Computed values

Within DFT-r2SCAN, a two-dimensional structure of Mo$_3$Se$_2$STe$_3$ (remark: doubtful: the cell and its end members may not have kept one structure) is found to have an alloy formation energy referenced to the corresponding MoSeTe and MoSTe sheets of -3.275 meV atom⁻¹.
Within DFT-r2SCAN, the (110) face of LiGe$_2$N$_3$ (Cmc2$_1$) (film 4.8 angstroms in thickness) is found to have a calculated direct gap E$_g$,dir of 2.566 eV. Experimentally, bulk LiGe2N3 (Cmc21) has a band gap of 4.16 eV.
Cd4ZnHgSSe5 (P1) was studied in DFT-r2SCAN, where its electron effective mass m* equals 0.09 mₑ.
P$_{\mathrm{S}}$ (next to 3 Mo) in MoVS$_4$ (P-6m2) (1 out of 16) was studied in r2SCAN+D3(BJ) (remark: doubtful: it includes the strain energy of another functional's geometry), where its substitutional energy equals 1.95 eV.
Within DFT-PBEsol, ScTaO4 (I41md) is found to have a lattice parameter a of 6.704 Å, a c lattice constant of 6.253 Å, a density ρ of 6.851 g/cc, an avg. NN distance r$_{NN}$ of 1.974 Å and a closest atom–atom distance of 1.912 Å.
Ga$_{\mathrm{Zn}}$ (site 2 of 2) in Zn$_3$P$_2$S$_8$ (P-4n2) (1 out of 6) was studied in DFT-HSE06, where its calculated largest energy gap near the Fermi level equals 2.026 eV and its calculated energy gap between occupied and unoccupied states equals 0.000 eV. Experimentally, undoped Zn3P2S8 (P-4n2) has a band gap of 3.12 eV (optical).
The (001) surface of α-cristobalite SiO2 (P43212) (8.8 Å film) was studied in PET-MAD-S 1.6 (machine-learned potential), where its specific surface energy equals 2.18 J/m2. In the lab, SiO2 (phase not stated) shows a mean surface energy of 0.307 J/m² (silica).
The (11-20) face of wurtzite gallium(III) phosphide (P6$_3$mc) (film 11.5 angstroms in thickness) was studied in DFT-PBEsol, where its calculated energy band gap equals 1.42 eV. When GaP (P63mc) is measured, the band gap is 2.19 eV (nanostructure, film, 10 K, photoluminescence excitation).
A two-dimensional structure of WMoS$_2$Te$_2$ (Cm) (layer count 1) was studied in r2SCAN+rVV10, where its electron affinity (EA) equals 3.87 eV.
The (11-20) face of MgPbSSe (R3m) (film 6.1 angstroms in thickness) was studied in PET-MAD-S 1.6 (machine-learned potential), where its specific surface energy equals 0.63 J/m2.
Li2CO3 (P21/m) was studied in SevenNet-0 (machine-learned potential), where its formation energy equals -1.91 eV atom⁻¹. As measured, Li2CO3 (C2/c) has a formation enthalpy of -1215.9 kJ/mol (298 K).
Within DFT-PBE, Pb$_{\mathrm{In}}$ in In$_2$GaAlO$_6$ (P-6m2) (1 out of 6) (remark: doubtful: the moment doesn't fit the electron count, so bands are partly filled on this k-mesh) is found to have a calculated largest energy gap near the Fermi level of 0.987 eV and a calculated energy gap between occupied and unoccupied states of 0.000 eV.
Within DFT-PBEsol, neutral v$_{\mathrm{Au}}$ (site 3 of 3) in Au$_5$CuSn$_6$ (P-3m1) (36-atom supercell, referenced to the pure elements) is found to have a defect formation energy of 0.56 eV.
Au substituting for Hg (next to 3 Se and 1 Te) in Hg2SeTe (P3m1) (1 in 18) was studied in DFT-PBEsol, where its substitutional energy equals 0.79 eV.
Within SevenNet-l3i5+D3(BJ) (machine-learned potential), neutral v$_{\mathrm{O}}$ (next to 6 Li and 1 Ti) in Li$_8$TiO$_6$ (P6$_3$cm) (30-atom supercell, referenced to the pure elements) is found to have a defect formation energy of 6.98 eV.
Within DFT-r2SCAN, the (001) face of CoPt (P2/m) (film 12.9 angstroms in thickness) is found to have a density of electronic states g(E) within roughly 0.2 eV on either side of the Fermi level of 0.876 states/eV per atom, a spin polarization around the Fermi energy of -64.33 % and a largest atomic spin magnetic moment of 2.095 μ_B.
The (11-20) surface of TiMoN2 (P-6m2) (8.6 Å film) was studied in PET-OMAD-S (machine-learned potential), where its specific surface energy equals 2.78 J/m2.
Within DFT-r2SCAN, a neutral La vacancy in LaYCu2Sb4 (P4mm) (32-atom cell) is found to have a density of electronic states g(E) within roughly 0.4 eV on either side of the Fermi level of 0.335 states/eV per atom.
Within DFT-r2SCAN, PbZnSSe (P6$_3$mc) is found to have an average volume per atom of 25.7 Å³ per atom.
Within DFT-PBEsol, the (010) face of TiVSi$_4$ (Amm2) (film 7.0 angstroms in thickness) is found to have a calculated energy band gap of 0.00 eV.
A neutral Mg vacancy in LiMgH3 (R3c) (70-atom cell) was studied in DFT-PBEsol, where its calculated largest energy gap near the Fermi level equals 3.514 eV and its calculated energy gap between occupied and unoccupied states equals 0.000 eV.
Within DFT-PBEsol, Hf$_{\mathrm{Ti}}$ in TiNbSi$_4$ (C2) (1 out of 5) is found to have a substitutional energy of 0.25 eV.
Neutral v$_{\mathrm{Cd}}$ in cadmium(II) oxide (F-43m) (supercell of 32 atoms, under oxygen-rich conditions) was studied in MACE-MPA-0 (machine-learned potential), where its defect formation energy equals 1.98 eV.
Neutral v$_{\mathrm{Y}}$ in yttrium hexaboride (Pm-3m) (supercell of 28 atoms, under yttrium-rich conditions) was studied in DFT-r2SCAN (remark: doubtful: it includes the strain energy of another functional's geometry), where its defect formation energy equals 2.96 eV.
Within PET-OMat-S (machine-learned potential), ZrVZn (Imma) is found to have a formation energy of -0.10 eV atom⁻¹.
Within DFT-HSE06, the (010) surface of Mg3ZnO4 (C2/m) (7.5 Å film) is found to have a valence band maximum below the vacuum level of 5.59 eV.
Within DFT-PBEsol, the (11-20) surface of Cd2PI (R3m) (6.5 Å film) is found to have an avg. NN distance r$_{NN}$ of 2.545 Å, a film thickness measured between the outermost atomic centers of 4.849 Å and a closest atom–atom distance of 2.423 Å.
Neutral v$_{\mathrm{Al}}$ (5-fold site) in aluminium oxide (R3m) (supercell size: 35 atoms) was studied in DFT-r2SCAN, where its calculated largest energy gap near the Fermi level equals 4.228 eV and its calculated energy gap between occupied and unoccupied states equals 0.000 eV. Experimentally, undoped Al2O3 (phase not stated) has a band gap of 8.8 eV (direct).
A neutral B vacancy (site 2 of 4) in AlB4P5 (Cm) (30-atom cell, from the pure elements) was studied in PW91 (remark: doubtful: it includes the strain energy of another functional's geometry), where its defect formation energy equals 2.92 eV.
LaSc$_4$InN$_6$ (C2/m) was studied in DFT-HSE06, where its calculated energy band gap equals 1.88 eV.
Within DFT-PBEsol, the (001) face of gamma-lithium metaaluminate (film 9.4 angstroms in thickness) is found to have a specific surface energy of 1.69 J/m2.
Within HSE06@PBE, the (10-10) face of Ge$_3$Si (P6$_3$mc) (3.4 Å film with H-terminated surfaces) is found to have an electron affinity (EA) of 2.76 eV.